Simulation summary

With GGA-PBEsol, we obtain for 2H-GeC (-2.25% (0001) biaxial strain) a volume of 11.4 Å³/atom.
Calculations on orthorhombic CoNiSi₄ (cobalt nickel silicide) [Pmmn] (+1.5% (100) biaxial strain) with MACE-MPA-0 (machine-learned potential) yield a volume of 13.4 Å³/atom.
Calculations on rhombohedral Pu-Al compound PuAl₃ [R3̄m] (+3.6% axial strain in the [112̄0] direction) with MACE-MPA-0 (machine-learned potential) (remark: not the ground state) yield a volume of 19.8 Å³/atom.
Calculations on Hf4ZrS9Se [P3m1] with rev-vdW-DF2 yield a volume of 22.3 Å³/atom.
With HSE06+D3(BJ), we obtain for hexagonal W₂N₃ (tungsten nitride) [P6₃/mmc] (pressure: 1.5 GPa) a volume of 10.5 Å³/atom.
With r²SCAN, we obtain for CdHg4Se3STe [C2221] a volume of 29.8 Å³/atom.
Calculations on hexagonal Ti₂Sb (titanium antimonide) [P6₃/mmc] with GGA-PBEsol yield a volume of 17.6 Å³/atom.
With GGA-PBEsol, we obtain for AgNi2IO6 [R3] (+2% biaxial strain in the (0001) plane) (remark: not the ground state) a volume of 11.5 Å³/atom.
Calculations on trigonal Ta-W-Ru compound Ta₂W₃Ru₄ [P3̄m1] with HISS yield a volume of 15.4 Å³/atom.
Calculations on tetragonal Ti-Cu compound TiCu₄ [I4/m] (+4.5% (001) biaxial strain) with r²SCAN yield a volume of 12.5 Å³/atom.
With optB88-vdW, we obtain for β-quartz SiO₂ (-1.6% axial strain in the [0001] direction) a volume of 13.8 Å³/atom. In experiments on unstrained SiO2 (P6222), the volume is 13.23 Å³/atom (diffraction).
Calculations on Sr2IrPtGa4 [Amm2] with PET-MAD-S 1.6 (machine-learned potential) yield a volume of 21.7 Å³/atom.